ZrVN2 in P-3m1, -3% biaxial strain in the (0001) plane
functional: GGA-PBEsol
remark: without LO-TO splitting
top optical phonon: 622 cm⁻¹

Al5GaAs6 in Pmm2
functional: GGA-PBEsol
remark: without LO-TO splitting
top optical phonon: 378 cm⁻¹

gallium antimonide (GaSb), +2% biaxial strain parallel to (001), zero out-of-plane strain
functional: GGA-PBEsol
remark: without LO-TO splitting
top optical phonon: 212 cm⁻¹
experiment: unstrained GaSb (zinc blende, F-43m): highest zone-centre phonon = 225.6 cm⁻¹ (Raman scattering)

BiScPb2O6 in P4/mmm
functional: MACE-MPA-0 (machine-learned potential)
remark: without LO-TO splitting
top optical phonon: 625 cm⁻¹

CsCuVN2 in P-4m2
functional: PET-OMat-S (machine-learned potential)
remark: without LO-TO splitting
top optical phonon: 520 cm⁻¹

alpha-quartz SiO2 in P3221, -1% biaxial strain in the (0001) plane
functional: non-SCC DFTB (tight binding)
remark: without LO-TO splitting
top optical phonon: 1174 cm⁻¹
experiment: unstrained SiO2 (P3221): highest zone-centre phonon = 1157 cm⁻¹ (1.5 K, infrared reflectivity fit)

Al2In3BN6 in Cm
functional: SevenNet-0 (machine-learned potential)
remark: without LO-TO splitting
top optical phonon: 864 cm⁻¹

ruthenium (Ru), biaxially strained by +0.75% in the (0001) plane
functional: GFN1-xTB (tight binding)
remark: without LO-TO splitting
top optical phonon: 198 cm⁻¹

Hf4Zn3SnO12 in Im-3
functional: MACE-MPA-0 (machine-learned potential)
remark: without LO-TO splitting
top optical phonon: 718 cm⁻¹

Si2CGe in I-42d, biaxially strained by +1.5% in the (100) plane
functional: GGA-PBEsol
remark: without LO-TO splitting
top optical phonon: 685 cm⁻¹

trigonal tellurium in P3_121, biaxially strained by +1.5% in the (10-10) plane
functional: PBE+D3(BJ)
remark: without LO-TO splitting
top optical phonon: 125 cm⁻¹
experiment: unstrained Te (hexagonal (trigonal) tellurium, P3121): highest zone-centre phonon = 141.1 cm⁻¹ (Raman)

GeSi5 in P2/m, at p = 3 GPa
functional: LDA
remark: without LO-TO splitting
top optical phonon: 529 cm⁻¹

Ga2La4N5 in C2/m
functional: PET-OMat-S (machine-learned potential)
remark: without LO-TO splitting
top optical phonon: 672 cm⁻¹

ordered InP0.5As0.25Sb0.25 in R3m
functional: PET-OMat-S (machine-learned potential)
remark: without LO-TO splitting
top optical phonon: 296 cm⁻¹

KLaSn2O6 in P4/mmm
functional: SevenNet-l3i5 (machine-learned potential)
remark: without LO-TO splitting
top optical phonon: 686 cm⁻¹

Ba2PTaO6 in P4/mmm
functional: SevenNet-0 (machine-learned potential)
remark: doubtful: it relaxed to a cell whose proportions differ from the given one's by over 8%; without LO-TO splitting
top optical phonon: 630 cm⁻¹